Calculated properties

HCoO2 (Cmcm) by PBEsol -> V/N 7.5 Å³ per atom [observed: HCoO2 (P63/mmc): volume 7.77 Å³/atom (diffraction)]
HfGeN2 (P4/mmm) by PBEsol -> V/N 11.5 Å³ per atom
Cs2CuAlCl6 (Fm-3m) by r²SCAN -> enthalpy of formation -1.75 eV/atom
palladium disulfide (P6_3/mmc) by SCAN (remark: doubtful: it includes the strain energy of another functional's geometry) -> enthalpy of formation 0.03 eV/atom [observed: PdS2 (Pbca): formation enthalpy -81.2 kJ/mol (298 K)]
hafnium carbide (P6_3mc) by HSE06@PBE -> calculated smallest direct gap 1.334 eV
Ba2Mn2Bi2O (P6_3/mmc) by PET-OMat-S (machine-learned potential) (remark: not the ground state) -> V/N 30.5 Å³ per atom [observed: volume 28.68 Å³/atom (diffraction)]
BaCaZr2O6 (Pmm2) by PW91 (remark: doubtful: it includes the strain energy of another functional's geometry) -> enthalpy of formation -3.31 eV/atom
Ni3Zn3GaSb (Amm2) by PBEsol -> enthalpy of formation -0.08 eV/atom
TaNbMo2 (Cmm2) by MACE-MPA-0 (machine-learned potential) -> enthalpy of formation -0.07 eV/atom
delta-tantalum nitride (Fm-3m) by PET-OMAD-S (machine-learned potential) -> bulk modulus B 374 GPa [observed: TaN (phase not stated): bulk modulus 288 GPa]
lanthanum arsenate (I4_1/amd), at a pressure of 16 GPa by r²SCAN -> V/N 13.5 Å³ per atom
lithium sulfide (Pn-3m) by PBEsol -> density 1.087 g cm⁻³, mean NN distance 2.250 Å, lattice parameter along the a axis 5.197 Å, average distance from the Li site to its 2 nearest neighbors 2.250 Å [observed: Li2S (fluorite, Fm-3m): density 1.63 g/cm³ (X-ray)]
ZrTi4N5 (I4/m), -1.5% uniaxial strain along [100] by GFN1-xTB (tight binding) -> V/N 9.3 Å³ per atom
NiAuSn8 (C222) by MACE-MPA-0 (machine-learned potential) -> bulk modulus B 54 GPa
Y6ScGaN8 (C2/m) by PBEsol -> V/N 13.3 Å³ per atom
SnSi2Ge3 (I-4m2), (001)-plane biaxial strain: +2% by LDA -> V/N 23.2 Å³ per atom
FePt2Cu (Pmmm) by PBEsol -> lattice parameter along the a axis 3.574 Å, lattice constant b 3.873 Å, c 3.896 Å, density 15.69 g cm⁻³, mean NN distance 2.635 Å, minimum first-shell distance around Fe 2.635 Å [observed: FePt2Cu (tulameenite, P4/mmm): density 15.62 g/cm³ (calculated from X-ray cell)]
Sc2GeSiO7 (Cm) by mBJ (remark: doubtful) -> harmonic average of the effective mass of holes over crystal directions 3.687 m0
K2CdZnBi2 (P-6m2) by PET-MAD-S 1.6 (machine-learned potential) -> single-crystal elastic constant C44 11.66 GPa, isotropic Poisson ratio (VRH) 0.211, speed of sound (longitudinal, polycrystalline) 2.823 km s⁻¹, isotropic aggregate VS 1.710 km s⁻¹, Debye temperature (elastic) 172.5 K
PZT 50/50 (I4mm) by r²SCAN -> V/N 13.6 Å³ per atom
rock-salt aluminum nitride by PBEsol -> bulk modulus B 263 GPa [observed: bulk modulus 295 GPa (powder, diamond anvil cell equation of state)]
strontium digallide (P6/mmm) by PBEsol -> V/N 25.0 Å³ per atom
Ge2Si5C5 (Cm) by PBE -> enthalpy of formation 0.51 eV/atom
In5Sc3N8 (P222) by PBEsol -> V/N 15.0 Å³ per atom
GaAl2N3 (C222) by HSE06@PBE -> calculated energy band gap 4.61 eV [observed: GaAl2N3 (alloy, P63mc): band gap 4.87 eV (film, optical transmittance and reflectance)]
zirconium silicate (Imm2) by PBE -> enthalpy of formation -3.03 eV/atom [observed: ZrSiO4 (zircon, I41/amd): formation enthalpy -2033.4 kJ/mol, or -3.5125 eV/atom]
Mo2SSe3, sheet by MACE-MPA-0 (machine-learned potential) -> enthalpy of formation -0.73 eV/atom
Bi2SSeTe, sheet, strained +1.5% along both in-plane axes by PBE+D3 -> lowest zone-centre optic mode frequency (negative when imaginary) 42.67 cm⁻¹
Cd3Mn2Te5 (R-3m), non-spin-polarized by PBEsol -> D(E) averaged from about 0.4 eV below to about 0.4 eV above EF 0.843 states/eV per atom, energy difference ΔE with respect to the ferromagnetically initialised state 890.2 meV per Mn atom
SnSSe (P3m1), P3m1 configuration, 40% heteroatomic pairs by LDA (remark: doubtful: it includes the strain energy of another functional's geometry) -> energy difference ΔE with respect to the P3m1 arrangement having 20% dissimilar-atom pairs 2.564 meV atom⁻¹
B3NP2 (Imm2), +3% biaxial strain in the (100) plane by PBE -> harmonic average of the effective mass of holes over crystal directions 0.297 m0
MgCoO2 (P3m1), in the MgMnO2 lattice by WC -> calculated energy band gap 0.00 eV